First-principles data

[HSEsol] KIF2 [P63/mmc] (remark: without LO-TO splitting): highest Γ-point phonon frequency = 489 cm⁻¹
[r²SCAN] iron monosilicide (FeSi) [Pm-3m], (111) biaxial strain, ε = +2% (remark: without LO-TO splitting): highest Γ-point phonon frequency = 377 cm⁻¹; vs experiment: unstrained FeSi (cubic B20, P213): highest zone-centre phonon = 454 cm⁻¹ (single crystal, 4 K, far-infrared reflectivity)
[LDA] CClN [Pmmn] (remark: without LO-TO splitting): highest Γ-point phonon frequency = 2238 cm⁻¹; vs experiment: highest zone-centre phonon = 2210 cm⁻¹ (polycrystal, 78 K, Raman)
[PBEsol] V-Mo compound V3Mo5 [P4/mmm], pressure: 12 GPa (remark: without LO-TO splitting): highest Γ-point phonon frequency = 329 cm⁻¹
[PBEsol] O3-LiMoO2 (remark: without LO-TO splitting): highest Γ-point phonon frequency = 652 cm⁻¹
[MACE-MPA-0 (machine-learned potential)] Lu-Ga compound Lu2Ga [I4/mmm] (remark: without LO-TO splitting): highest Γ-point phonon frequency = 133 cm⁻¹
[MACE-MPA-0 (machine-learned potential)] hafnium cobalt palladium germanide (Hf2CoPdGe2) [P3m1] (remark: without LO-TO splitting): highest Γ-point phonon frequency = 232 cm⁻¹
[LDA] Sr2TeBr2 [R-3m], +2.25% uniaxial strain along [0001] (remark: without LO-TO splitting): highest Γ-point phonon frequency = 163 cm⁻¹